{"compound": "Cs5GdO4", "space_group": "#2", "method": "r2SCAN", "formation energy [eV per atom]": -1.79}
{"compound": "C54 TiSi2", "space_group": "Fddd", "method": "r2SCAN", "formation energy [eV per atom]": -0.52, "lab value": "formation enthalpy -171 kJ/mol (solute-solvent drop calorimetry)"}